DFT results

| Crystal | Space group | Case | Functional | Remark | Result | lab value |
|---|---|---|---|---|---|---|
| Mo3ReS5Se3 | Cm | +2.4% biaxial strain in the (100) plane, other dimensions held | GFN1-xTB (tight binding) | - | density of states within about 0.4 eV of the Fermi level 0.254 states/eV per atom | - |
| InAlN2 | P4/mmm | on the lattice of GaAlN2 | DFT-LDA | - | theoretical band gap 2.00 eV | Al0.5In0.5N (alloy, wurtzite, P63mc): optical gap = 2.56 eV (film, sputtered on sapphire, degenerate n-type 10^20-10^21 cm-3, Burstein-Moss shifted) |
| N3 Sc2 Y1 | P-3m1, No. 164 | - | DFT (PBE) | - | shear modulus (Hill average) 136.7 GPa; Young's modulus (Hill average) 327.9 GPa; elastic constant C11 363.2 GPa; elastic constant C12 93.26 GPa; elastic constant C13 84.73 GPa; elastic constant C33 382.0 GPa | - |
| Cr1 In1 O3 | Pna21, No. 33 | (100) biaxial strain, ε = +1.6% | PW91 | - | hole mass (harmonic mean over directions) 2.365 m_e; largest spin moment on one atom 2.783 μB | Cr1 In1 O3 (Pnma): ordered moment = 2.5 μB (for Cr, at 1.5 K, by neutron diffraction, on a polycrystal) |
| Ni3 Pd1 Si4 | Pm, No. 6 | - | r2SCAN meta-GGA | - | density of states within about 0.2 eV of the Fermi level 0.244 states/eV per atom | - |
| Al1 Ga1 P2 | R3m, No. 160 | - | PBE+rVV10L | - | volume 20.7 Å³ per atom | - |
| C3 Hf1 V4 | P63/mmc, No. 194 | uniaxially strained by +1% along [0001] | DFT (PBEsol) | - | volume 11.0 Å³ per atom | - |
| ZrCu2Al | Fm-3m | on the lattice of ZrCu2Cd | DFT (PBE) | - | bulk modulus 90 GPa | - |
| B1 Fe1 Ni1 | Fmmm, No. 69 | (010) biaxial strain, ε = -3% | WC | - | density of states within about 0.2 eV of the Fermi level 0.841 states/eV per atom; spin polarisation near the Fermi level -9.40 %; largest spin moment on one atom 1.618 μB | - |
| Hf1 N2 Zr1 | P-6m2, No. 187 | (0001) biaxial strain, ε = +2.4% | DFT (PBE) | - | strain normal to the (0001) plane -0.936 % | - |
| In1 Mn1 O3 | P63/mmc, No. 194 | in the ferromagnetic phase | HSE03 | - | theoretical band gap 0.00 eV | - |
| As2 Ca1 Ga1 Li1 | P3m1, No. 156 | (0001) biaxial strain, ε = -2.4% | DFT (PBEsol) | - | strain normal to the (0001) plane 1.363 % | - |
| Al1 N2 Y1 | R3m, No. 160 | - | DFT (PBE) | - | volume 14.4 Å³ per atom | - |
| Al1 Bi2 Fe1 O6 | R-3, No. 148 | (0001) biaxial strain, ε = +1% | HSE06 hybrid DFT | - | theoretical band gap 2.78 eV | - |
| HfTiZr2O8 | I-42m | +1.5% biaxial strain in the (001) plane | r2SCAN meta-GGA | - | energy relative to the unstrained cell 7.901 meV/atom; mean in-plane stress, positive in tension 7.509 GPa | - |
| Ba2 O6 Ti1 Zr1 | P4/mmm, No. 123 | - | MACE-MPA-0 (machine-learned potential) | - | energy of formation -3.29 eV per atom | - |
| CdI2-type MgCl2 | - | - | rVV10 | - | shear modulus (Hill average) 13.22 GPa; Young's modulus (Hill average) 33.65 GPa; Poisson's ratio (Hill average) 0.273 | - |
| N2 Nb1 Zr1 | P4/mmm, No. 123 | uniaxially strained by -3% along [110] | DFT (PBE) | - | volume 11.2 Å³ per atom | - |
| Ca2ZrHfO6 | P4/mmm | - | HSE06@PBE | - | theoretical band gap 5.30 eV | - |
| Ag1 La1 O1 S1 | P4/nmm, No. 129 | - | DFT (PBE) | - | lowest optical phonon at the zone centre (negative if imaginary) 28.55 cm⁻¹; mean electronic relative permittivity 6.967; long-wavelength refractive index (mean over directions) 2.639 | - |
| rutile MgF2 | P42/mnm | -4.5% uniaxial strain along [100] | WC | - | theoretical band gap 6.82 eV | unstrained MgF2 (P42/mnm): band gap = 12.0 eV |
| Al1 Ga1 In1 Sb3 | P3m1, No. 156 | +2.25% shear deformation between [1-100] and [0001] | DFT (PBE) | - | energy relative to the unstrained cell 1.077 meV/atom; shear stress 0.480 GPa | - |
| Hf1 O6 Pb2 Ti1 | P4/mmm, No. 123 | - | TPSS | doubtful | hole mass (harmonic mean over directions) 0.452 m_e | - |
| Ag1 In2 Sr1 | P4/mmm, No. 123 | uniaxially strained by -1.5% along [100] | r2SCAN meta-GGA | - | density of states within about 0.2 eV of the Fermi level 0.326 states/eV per atom; mean Fermi velocity 7.790 10⁵ m/s | - |